Task: estimate the PBE+D3(BJ) result for ordered Zr$_{0.5}$Ti$_{0.5}$Se$_{2}$ [P2/m].
Answer: heat of formation -1.22 eV per atom

Task: estimate the GGA-PBEsol result for VTiO$_{4}$ [Pc] (remark: doubtful: it includes the strain energy of another functional's geometry).
Answer: heat of formation -2.76 eV per atom

Q: What does PBE+D3(BJ) give for a 2D sheet of ordered Sn$_{0.5}$Ge$_{0.5}$Se$_{1.25}$S$_{0.75}$ (remark: doubtful: it includes the strain energy of another functional's geometry)?
A: The heat of formation is -0.22 eV per atom.

Q: What does PET-OMat-S (machine-learned potential) give for ordered Ga$_{0.4}$Al$_{0.6}$As$_{0.8}$Sb$_{0.2}$ [R3m]?
A: The heat of formation is -0.35 eV per atom.

Q: What does GGA-PBE give for SnSeS [Imma] (remark: doubtful: it includes the strain energy of another functional's geometry)?
A: The heat of formation is -0.35 eV per atom.

Task: estimate the optB86b-vdW result for NiRuGe$_{2}$ [P2$_{1}$] (remark: doubtful: it includes the strain energy of another functional's geometry).
Answer: heat of formation -0.27 eV per atom

Task: estimate the r²SCAN result for Pb$_{7}$S$_{6}$Se [C2/m].
Answer: heat of formation -0.69 eV per atom

Q: What does r²SCAN give for Cd3F2Br4 [I4/mmm]?
A: The heat of formation is -1.45 eV per atom.

Task: estimate the MACE-MPA-0 (machine-learned potential) result for kesterite CZGSe.
Answer: heat of formation -0.37 eV per atom

Task: estimate the GGA-PBEsol result for InGa3Al2P2As4 [P1].
Answer: heat of formation -0.36 eV per atom

Task: estimate the MACE-MPA-0 (machine-learned potential) result for ordered Cd$_{0.5}$Zn$_{0.5}$Sn$_{0.5}$Ge$_{0.5}$O$_{3}$ [R3].
Answer: heat of formation -1.62 eV per atom

Q: What does GGA-PBEsol give for Ti2Nb3CN4 [Immm]?
A: The heat of formation is -1.37 eV per atom.

Task: estimate the GGA-PBEsol result for potassium hexafluoronickelate [Fm$\bar{3}$m].
Answer: heat of formation -2.23 eV per atom
Measurements on it find a formation enthalpy of -1963 kJ/mol (at 298 K, by solution calorimetry).

Q: What does GGA-PBEsol give for AlGaNP [R3m] (remark: doubtful: it includes the strain energy of another functional's geometry)?
A: The heat of formation is -0.55 eV per atom.

Task: estimate the vdW-DF-C09 result for Zr$_{2}$Hf$_{4}$C$_{5}$N [Cm] (remark: doubtful: it includes the strain energy of another functional's geometry).
Answer: heat of formation -1.30 eV per atom

Q: What does PBE+D3(BJ) give for ordered Sb$_{2}$S$_{0.5}$SeTe$_{1.5}$ [Cm]?
A: The heat of formation is -0.19 eV per atom.

Task: estimate the r²SCAN result for Ta2BP [R-3m].
Answer: heat of formation -0.71 eV per atom

Task: estimate the r²SCAN result for NbTa$_{2}$C$_{3}$ [Immm].
Answer: heat of formation -0.73 eV per atom

Q: What does optB88-vdW give for ordered PbGeSe$_{0.5}$STe$_{1.5}$ [Cm] (remark: doubtful: it includes the strain energy of another functional's geometry)?
A: The heat of formation is -0.14 eV per atom.

Task: estimate the GGA-PBEsol result for W$_{2}$ZrHf$_{2}$N$_{5}$ [Imm2].
Answer: heat of formation -1.24 eV per atom

Task: estimate the GGA-PBE result for ordered Hf$_{0.5}$Zr$_{0.5}$O$_{2}$ [P2$_{1}$/m] (remark: doubtful: it includes the strain energy of another functional's geometry).
Answer: heat of formation -3.48 eV per atom

Q: What does optB86b-vdW give for a 2D sheet of 1T-titanium diselenide (1L nanosheet) (remark: doubtful: it includes the strain energy of another functional's geometry)?
A: The heat of formation is -1.05 eV per atom.

Q: What does MACE-MPA-0 (machine-learned potential) give for Lu2TaNbO8 [I-4m2]?
A: The heat of formation is -3.27 eV per atom.

Q: What does GGA-PBEsol give for MoZrN$_{2}$ [P$\bar{6}$m2]?
A: The heat of formation is -1.12 eV per atom.